First-principles data

trigonal Sn₂TeSe₆ (No. 162) | HSE06+D3(BJ) | calculated smallest direct gap: 1.619 eV
β-GeS2 (P21/c) | LDA (remark: without LO-TO splitting) | highest zone-center phonon frequency: 451 cm-1
Fe4Ni3Mn (Pmmm) | HSE06 (remark: doubtful: it relaxed to a cell whose proportions differ from the given one's by over 8%) | volume: 12.4 Å³/atom
cubic Rb₂KNF₆ (No. 225) | PBEsol | formation energy: -1.61 eV/atom
orthorhombic WTi₃O₈ (No. 71) | MACE-MPA-0 (machine-learned potential) | lowest optical phonon at the zone centre (negative if imaginary): -96.67 cm⁻¹
monoclinic AuAsSe (No. 11) | LDA | volume: 19.9 Å³/atom
tetragonal Sc₂GaAlN₄ (No. 82), +3% uniaxial deformation along [110] | PBEsol (remark: without LO-TO splitting) | highest zone-center phonon frequency: 632 cm-1
hexagonal Sc₄AlC₂Pb (No. 187) | HSE06 | elastic constant C33: 211.6 GPa | elastic constant C44: 57.50 GPa | Poisson's ratio (Hill average): 0.216 | longitudinal speed of sound in a polycrystal: 6.087 km/s | transverse speed of sound in a polycrystal: 3.663 km/s | elastic Debye temperature: 458.7 K
tetragonal La₂Ru₂PbSi (No. 99) | r²SCAN | volume: 23.8 Å³/atom
cubic Mn₄Co₈ZnIn₃ (No. 221) | PBEsol+DMFT | calculated band gap: 0.00 eV
hexagonal chromium monoxide (No. 189) | r²SCAN (remark: not the ground state) | density: 5.151 g/cm³ | mean distance to the nearest neighbour: 2.033 Å | lattice constant a: 5.140 Å | lattice constant c: 2.875 Å | mean distance from the Cr site to its first shell of neighbours: 2.115 Å
monoclinic YMn₃Ga₉ (No. 12) | r²SCAN (remark: doubtful) | formation energy: -0.23 eV/atom
rhombohedral lead zirconium oxide (No. 167), in the unit cell of CaZrO₃ | PBEsol | calculated band gap: 2.72 eV
orthorhombic MgHg₂ZnTe₄ (No. 25) | PBEsol | formation energy: -0.36 eV/atom
cubic TaRu₃ (No. 221) | PBEsol | elastic constant C44: 189.2 GPa | Poisson's ratio (Hill average): 0.296 | longitudinal speed of sound in a polycrystal: 5.932 km/s | transverse speed of sound in a polycrystal: 3.192 km/s | elastic Debye temperature: 437.0 K
tetragonal PtPdFe₃ (No. 107) | MACE-MPA-0 (machine-learned potential) | formation energy: -0.09 eV/atom
tetragonal Co₃Ni (No. 139) | LDA | net magnetic moment: 1.35 μB/atom
tetragonal NaAgTlPO₄ (No. 82), in the unit cell of KNaTlPO₄ | LDA | calculated smallest direct gap: 2.333 eV
orthorhombic lutetium(III) sulfide (No. 62), +2% uniaxial deformation along [001] | r²SCAN | mean electron effective mass: 0.44 m_e
trigonal Mg₃Pb₃Se₂Te₄ (No. 156) | MACE-MPA-0 (machine-learned potential) (remark: without LO-TO splitting) | highest zone-center phonon frequency: 268 cm-1
orthorhombic Mn₂CoFe₃ (No. 65) | MEAM (force field) | shear modulus (Hill average): 42.77 GPa | Young's modulus (Hill average): 118.6 GPa | Poisson's ratio (Hill average): 0.386 | longitudinal speed of sound in a polycrystal: 5.407 km/s | transverse speed of sound in a polycrystal: 2.328 km/s | elastic Debye temperature: 344.0 K
PtBi2 (C2/m) | r²SCAN | calculated band gap: 0.00 eV; vs lab value: PtBi2 (Pa-3): band gap 0 eV (a metal, no gap)
trigonal TaTiSe₄ (No. 164) | LDA (remark: doubtful: it includes the strain energy of another functional's geometry) | formation energy: -0.98 eV/atom
BaCa3S4 (Cmmm), Imma order | PET-OMat-S (machine-learned potential) | energy relative to the Cmmm order: 0.021 meV/atom